First-principles data

Compound; Theory; Result; experimental value
normal spinel MgAl2O4; HSEsol; volume 9.3 Å³ per atom; volume = 9.45 Å³/atom (diffraction)
kalininite (ZnCr2S4); vdW-DF3-opt2; spin moment of Cr 2.58 μB; -